Calculated properties

GGA-PBE run on Ge3V2Zr3 (space group P63/mcm, No. 193) finished: mean atomic volume = 17 A^3/atom
GGA-PBE run on 2H delafossite copper(I) aluminate finished: mean atomic volume = 10 A^3/atom [measured: volume 9.99 Å³/atom (diffraction)]
r²SCAN run on HfO8Sn3 (space group C222, No. 21) finished: mean atomic volume = 14 A^3/atom
PET-MAD-S 1.6+D3(BJ) (machine-learned potential) run on Al2AsBN4 (space group Cm, No. 8), under 6 GPa pressure finished: mean atomic volume = 9 A^3/atom